Ta$_5$Ge$_3$ [P4mm]
functional: r2SCAN
bulk modulus: 189 GPa

Sc$_6$Ni$_{15}$Si$_7$ [R$\bar{3}$m]
functional: r2SCAN
bulk modulus: 166 GPa

Ag2Ir2O7 [Fd-3m]
functional: r2SCAN
bulk modulus: 179 GPa

orthorhombic GdAlO$_3$
functional: r2SCAN
bulk modulus: 203 GPa
experiment: bulk modulus = 191 GPa (orthorhombic perovskite, single crystal, single-crystal XRD)